First-principles data

SrCoIn [Pnma] | DFT-PBEsol | formation energy 0.04 eV per atom
double perovskite Sr₂CoReO₆ | DFT-PBEsol | V/N 12.0 A^3/atom; vs experiment: volume 12.30 Å³/atom (diffraction)